Simulation summary

[r2SCAN meta-GGA] alpha-Ti₃AlC₂, (0001)-plane biaxial strain: -1%: lattice constant a = 3.041 Å, lattice constant c = 18.72 Å, density = 4.309 g/cm³, mean distance to the nearest neighbour = 2.223 Å, shortest distance from Al to its first shell of neighbours = 2.889 Å, longest distance from Al to its first shell of neighbours = 3.041 Å [experimental value: unstrained Ti3AlC2 (P63/mmc): a = 3.08 Å (powder XRD), density = 4.21 g/cm³]
[DFT (PBEsol)] Sn3GeSi2N8 (Pm), +1.2% biaxial strain in the (001) plane: lattice constant a = 8.332 Å, lattice constant b = 3.214 Å, lattice constant c = 8.232 Å, density = 5.194 g/cm³, mean distance to the nearest neighbour = 1.849 Å, shortest distance from Sn to its first shell of neighbours = 1.994 Å
[DFT (PBE)] Sn2Si3CGe4 (R3m), +3% biaxial strain in the (0001) plane: lattice constant a = 4.084 Å, lattice constant c = 48.53 Å, density = 4.436 g/cm³, mean distance to the nearest neighbour = 2.387 Å, shortest distance from C to its first shell of neighbours = 2.212 Å, longest distance from C to its first shell of neighbours = 2.436 Å
[DFT (PBEsol)] Ti3VO8 (C222), -1% uniaxial strain along [100]: lattice constant a = 5.278 Å, lattice constant b = 9.509 Å, lattice constant c = 5.355 Å, density = 3.985 g/cm³, mean distance to the nearest neighbour = 1.915 Å, shortest distance from V to its first shell of neighbours = 1.899 Å